NiAsS3, 2D form, on the lattice of NiPS3
functional: revPBE
magnetic moment: 0.40 μB per atom

CsMnInF6 (Imma)
functional: PBE+U
largest spin moment on one atom: 4.670 μB

CdHgSSe (R3m), -1% uniaxial strain along [0001]
functional: Stillinger-Weber (force field)
lowest optical phonon at the zone centre (negative if imaginary): 64.95 cm⁻¹

In4Ga2As3Sb3 (Amm2), at 4.5 GPa
functional: PBE+D4
density of states within about 0.4 eV of the Fermi level: 0.309 states/eV per atom

cubic zinc(II) sulfide, +2% biaxial strain in the (111) plane, other dimensions held
functional: WC
energy relative to the unstrained cell: 8.664 meV/atom
mean in-plane stress, positive in tension: 3.350 GPa

ordered InAs0.25Sb0.75 (P-4m2), at 3 GPa
functional: PET-OMAD-S (machine-learned potential)
volume: 31.0 Å³ per atom

Nb2TiC (P63/mmc)
functional: PET-OMat-S (machine-learned potential)
formation energy: -0.29 eV per atom

beta-silver(I) iodide (P63mc)
functional: GFN1-xTB (tight binding)
remark: without LO-TO splitting
highest zone-center phonon: 144 cm⁻¹
measured: AgI (P63mc): highest zone-centre phonon 112 cm⁻¹ (nanostructure, Raman scattering)